DFT results

Compound, Space group, experimental value, Method, Volume [Å³/atom]
MnCoNi6, P4/mmm, -, DFT (PBEsol), 11
CsNa2BO3, Pmmn, volume = 14.52 Å³/atom (diffraction), SevenNet-l3i5+D3(BJ) (machine-learned potential), 14
ZnCd3Te2Se2, Cmm2, -, PET-OMat-S (machine-learned potential), 31
lead chromate, Cmmm, PbCrO4 (P21/c): volume = 14.67 Å³/atom (diffraction), MACE-MPA-0 (machine-learned potential), 12